Simulation summary

HSE06 gives rhombohedral SnMgPAs (R3m, #160) an electron band mass of 0.07 m₀. GFN1-xTB (tight binding) gives orthorhombic ordered Sn₀.₂₅Ge₀.₁₂₅Si₀.₆₂₅ (Cmm2, #35) a Voigt–Reuss–Hill shear modulus of 31.41 GPa, a polycrystalline Young's modulus (Hill) of 82.08 GPa, a Poisson's ratio (Hill) of 0.307, an empirically predicted hardness HV of 4.743 GPa, an aggregate compressional wave velocity VP of 5.334 km/s and a speed of sound (shear waves, polycrystal) of 2.817 km/s. PET-MAD-S 1.6+D3(BJ) (machine-learned potential) predicts that LiHfPdAl (F-43m) has an aggregate compressional wave velocity VP of 4.941 km/s, a speed of sound (shear waves, polycrystal) of 2.728 km/s and a Debye temperature from elastic wave velocities of 364.0 K. HSE06 predicts that CuFe2IO6 (R3) has a V/N of 11.7 Å³ per atom. SevenNet-l3i5 (machine-learned potential) predicts that hexagonal AgCs₃Te (P6₃/m, #176) (remark: without LO-TO splitting) has a maximum zone-center phonon frequency (no LO-TO splitting) of 158 cm-1. r2SCAN+rVV10 predicts that cubic Ni₄RhTa (F4̄3m, #216) ((001) plane strained biaxially by +0.75%) has a V/N of 11.9 Å³ per atom. HSE06 predicts that rhombohedral ordered CdSe₀.₅Te₀.₅ (R3m, #160) (+1% uniaxial strain parallel to [0001]) has a computed lowest direct bandgap of 0.999 eV. r2SCAN gives cubic InIrHfMg (F4̄3m, #216) a min. optical phonon freq. at Γ (imag. as negative) of 124.4 cm-1, a ⟨ε∞⟩ of 17.64, a directionally averaged long-wavelength refractive index of 4.201 and a linear birefringence (e-ray index minus o-ray index) of 0.000. r2SCAN gives In4NPAs2 (P-4m2) a V/N of 24.0 Å³ per atom. r2SCAN predicts that orthorhombic ordered Ga₀.₇₅Al₀.₂₅N (Amm2, #38) (+1.5% uniaxial strain parallel to [001]) has a first-shell Al bond distance (max.) of 1.908 Å and an average transverse strain of -0.517 %. PBEsol predicts that rhombohedral SnIn₂CdO₆ (R3, #146) (+3% uniaxial strain parallel to [11̄00]) has a min. optical phonon freq. at Γ (imag. as negative) of 98.64 cm-1. HSEsol gives cubic calcium fluoride a computed band gap of 9.30 eV. In experiments on it, the band gap is 12.0 eV (298 K). LDA predicts that orthorhombic Ag₂CsCl₃ (Immm, #71) has an electron band mass of 0.32 m₀. HSE06 predicts that monoclinic Pd₂ScMg₂ (C2/m, #12) (remark: without LO-TO splitting) has a maximum zone-center phonon frequency (no LO-TO splitting) of 275 cm-1. LDA gives rhombohedral CuNiSr₂ (R3m, #160) a N(E) within ~0.2 eV of EF of 0.742 states/eV per atom. r2SCAN gives hexagonal Ag₅La (P6/mmm, #191) a N(E) within ~0.2 eV of EF of 0.596 states/eV per atom, a directionally averaged bare plasma frequency of 4.697 eV, an ωp (basal plane) of 3.566 eV, a c-axis Drude plasma frequency of 6.384 eV, a bulk resistivity × MFP, directional mean of 14.80 10⁻¹⁶ Ω m² and an in-plane ρλ product of 23.28 10⁻¹⁶ Ω m². MACE-MPA-0 (machine-learned potential) predicts that orthorhombic CuKO (Cmcm, #63) has a V/N of 22.1 Å³ per atom. Measurements on CuKO (I-4m2) find a volume of 19.82 Å³/atom (diffraction). vdW-DF2 predicts that tetragonal CdHfSc₄ (P4/mmm, #123) has an E_form of -0.04 eV atom⁻¹. r2SCAN predicts that cubic ordered Si₀.₈₇₅Ge₀.₁₂₅ (P4̄3m, #215) has an average lattice thermal conductivity at 300 K of 69.76 W m-1 K-1 and a direction-averaged lattice contribution to the thermal conductivity at 300 K with every element isotopically pure of 77.91 W m-1 K-1. HSE06 predicts that monoclinic ordered Sr₀.₅Ca₀.₅Sn₂Se₃ (C2/m, #12) (remark: doubtful: the cells may differ in a second way, such as a distortion that only some of them made, so their differences needn't come from the stated change) has a computed band gap of 0.99 eV. r2SCAN gives hexagonal ZnY₂Ge₃ (P6̄m2, #187) an E_form of -0.67 eV atom⁻¹. PBEsol predicts that monoclinic NbHfSi₂O₇ (C2, #5) (with the lattice vectors of HfVSi₂O₇) (remark: without LO-TO splitting) has a maximum zone-center phonon frequency (no LO-TO splitting) of 1221 cm-1. HSE06 predicts that Zr2Ta3Ir (R-3m) has a N(E) within ~0.2 eV of EF of 0.263 states/eV per atom. PBEsol gives orthorhombic VTi₂ (Cmcm, #63) (remark: without LO-TO splitting) a maximum zone-center phonon frequency (no LO-TO splitting) of 266 cm-1.